DFT results

## Mg2Sr (space group Fd-3m)
HSE06 results
calculated band gap: 0.0 eV

## tetragonal lanthanum vanadate (space group #141)
HSE06 results
calculated band gap: 4.6 eV
experiment: LaVO4 (monoclinic monazite, P21/c): band gap 3.5 eV (powder)